In2AgLa3Se8 (#122) (temperature: 300) was studied in r2SCAN meta-GGA, where its lattice thermal conductivity along the c axis at room temperature (BTE, r2SCAN) equals 0.46 W/m·K.
Zn2AuInTe4 (I-42m) (temperature: 600, bands: hse06, carriers: holes, doping: 19) was studied in strained cells' stresses (r2SCAN), where its AMSET input longitudinal modulus equals 76 GPa.
HfMg2B6 (#65) was studied in r2SCAN meta-GGA, where its unscreened plasma frequency ω_p from the r²SCAN functional equals 5.00 eV, its 300 K resistivity of 8-nm-wide square nanowires calculated with the r²SCAN functional equals 19.4 μΩ·cm, its ρ_ph(77 K) from Ziman's formula with r2SCAN equals 0.54 μΩ·cm, its Drude momentum relaxation time at room temperature calculated with r²SCAN equals 20.9 fs, its temperature coefficient of the phonon-limited resistivity at room temperature equals 0.562 % per K and its resistivity ratio of the least conductive to the most conductive direction at the r2SCAN level equals 1.87.
ZnSb (Pnnm) was studied in r2SCAN meta-GGA, where its average volume per atom equals 25.6 Å3/atom. Measurements on ZnSb (Pbca) find a volume of 24.41 Å³/atom (diffraction).
Ir5Rh3Sb8Se6S2 (#1) was studied in r2SCAN meta-GGA, where its mass density equals 9.56 g cm⁻³, its ΔE vs. competing phases equals 13 meV/atom and its atomization energy per atom equals 4.47 eV per atom.
BaHfSe3 (Pbca) was studied in r2SCAN meta-GGA, where its average volume per atom equals 29.0 Å3/atom.
Within r2SCAN, from the Fermi surface, Nb2Hf2Ba3KO12 (#115) is found to have an average unscreened plasma frequency of 2.50 eV.
SnRb4O4 (#14) was studied in r2SCAN meta-GGA, where its modulus of elasticity in shear equals 8 GPa and its Young's modulus of elasticity equals 23 GPa.
Zn2CoGa3O8 (R-3m) was studied in HSE06 hybrid DFT, where its calculated energy gap equals 4.16 eV.
Within r2SCAN with independent particles and G0W0's gap, at long wavelengths, Dy2S3 (#62) (gap: G0W0, wavelength: 589, thickness: 500) is found to have a static refractive index in the independent-particle approximation of 2.57 and a Δn(ω→0) in the IPA of 0.031.
Hf3B2N2 (R-3m) (spin-orbit: if heavy) was studied in Ziman's formula (on r2SCAN's electron-phonon coupling, with PBEsol's spin-orbit correction), where its phonon-limited TCR at room temperature (r2SCAN, including any SOC correction) equals 0.448 % per K.
In3CsF6 (#225) was studied in r2SCAN+rVV10, where its magnetization M equals 0.00 Bohr magnetons per atom.
Cu2Se (#96) was studied in r2SCAN+rVV10, where its K_0 equals 90 GPa.
MgAs2Cl2 (#164) was studied in r2SCAN+rVV10, where its magnetization M equals 0.00 Bohr magnetons per atom.
BeLiN (#129) was studied in HSE06 hybrid DFT, where its calculated energy gap equals 4.29 eV.
Within r2SCAN+rVV10, CsGe7P15 (#160) (temperature: 300) is found to have a κ_L along the highest-κ direction at room temperature (r2SCAN, BTE) of 7.69 W/m·K, a mean κ_lat at room temperature with no phonon–isotope scattering (r2SCAN phonon BTE) of 7.51 W/m·K, a four-phonon scattering fraction for heat-carrying modes at room temperature from the Boltzmann transport equation with r2SCAN of 8.0 %, a phonon mean free path at 50% cumulative lattice thermal conductivity at room temperature (BTE, r2SCAN) of 79.7 nm, a phononic thermal conductivity κ_ph parallel to the crystallographic a axis at room temperature from the BTE at the r2SCAN level of 6.78 W/m·K and a κ_L along b at room temperature (r2SCAN, phonon BTE) of 6.78 W/m·K.
BeSnP2 (P-4m2) (temperature: 300, grain: 20, mass of: Be, mass: 65.4) was studied in Boltzmann equation in r2SCAN, with Be's mass set to 65.4, where its average lattice thermal conductivity at room temperature for a grain size of 20 nm (BTE, r2SCAN, atomic mass of one element modified) equals 5.46 W/m·K.
CaTaN2 (Fd-3m) was studied in r2SCAN meta-GGA, where its ΔE_f equals -1.40 eV per atom. In experiments on CaTaN2 (R-3m), the formation enthalpy is -643.7 kJ/mol (powder, high-temperature oxide melt drop solution calorimetry).
Within HSE06 hybrid DFT, Ca7Si2Bi2 (R-3m) is found to have a calculated E_g^dir of 1.36 eV.
In2CdGeP4 (#82) (temperature: 300) was studied in Boltzmann equation in PET-MAD, on a structure that the potential relaxed and DFT didn't, where its average κ_L at room temperature (MLIP, BTE) equals 19.31 W/m·K, its largest principal value of the lattice thermal conductivity tensor at room temperature (machine learning interatomic potential, phonon BTE) equals 20.22 W/m·K, its min. principal κ_L (300 K, BTE, MLIP) equals 17.48 W/m·K, its κ_L,max/κ_L,min at room temperature (MLIP, BTE) equals 1.16, its MLIP-BTE average κ_lat at room temperature with no isotope scattering equals 20.08 W/m·K and its MLIP-BTE average phonon linewidth normalized by frequency at room temperature equals 0.42 %.
Within DFT (PBEsol), ordered TaFe2Ga0.5Al0.5 (#123) is found to have a K_0 of 242 GPa.
Within r2SCAN+rVV10, Ta3RhAlScO6F12 (#143) is found to have a mass density of 5.62 g cm⁻³, a ΔE vs. competing phases of 78 meV/atom and an atomization energy per atom of 6.03 eV per atom.
Within HSE06 hybrid DFT, VCuLi2Se2S2 (#35) (temperature: 300) is found to have a HSE06 lattice thermal conductivity κ_lat in the c direction at room temperature from the phonon Boltzmann equation of 8.15 W/m·K.
The (01-14) surface of Zn2GaO2N (P3m1) was studied in r2SCAN meta-GGA, where its surface energy equals 1.48 J/m².
Within r2SCAN+rVV10, the (100) surface of Li2TaNbO4 (Pmma) is found to have a surface energy of 1.37 J/m².
InNb2Zr2 (#139) was studied in r2SCAN with the coupling to phonons, where its linear specific heat coefficient at the r2SCAN level equals 18.59 mJ/(mol K²).
Within phonons at Γ and the response to a field (r2SCAN+rVV10), BiGeTe3 (#148) (temperature: 900, carriers: holes, doping: 19) is found to have a DC dielectric constant specified in the AMSET settings of 27.8 and an effective polar optical phonon energy ħω_po of 15 meV.
BN (#38) was studied in HSE06 hybrid DFT, where its average volume per atom equals 7.9 Å3/atom. When BN (F-43m) is measured, the volume is 5.91 Å³/atom (diffraction).
Within r2SCAN meta-GGA, Sn4MoO11 (P-1) is found to have a magnetization M of 0.00 Bohr magnetons per atom.
Ga5La3O12 (#230) was studied in G0W0 with spin-orbit coupling, where its calculated energy gap equals 5.32 eV.
Within r2SCAN meta-GGA, CoNdC2 (#9) is found to have a ΔE_f of -0.31 eV per atom.
CdPo (F-43m) was studied in derived from Boltzmann transport at a constant relaxation time (r2SCAN's bands fitted to HSE06's, with spin-orbit coupling), and from Boltzmann transport with scattering in proportion to the density of states (r2SCAN's bands fitted to HSE06's, with spin-orbit coupling), where its S (undoped, T = 300 K, consensus of the CRTA and DOS scattering models) equals -61 uV/K.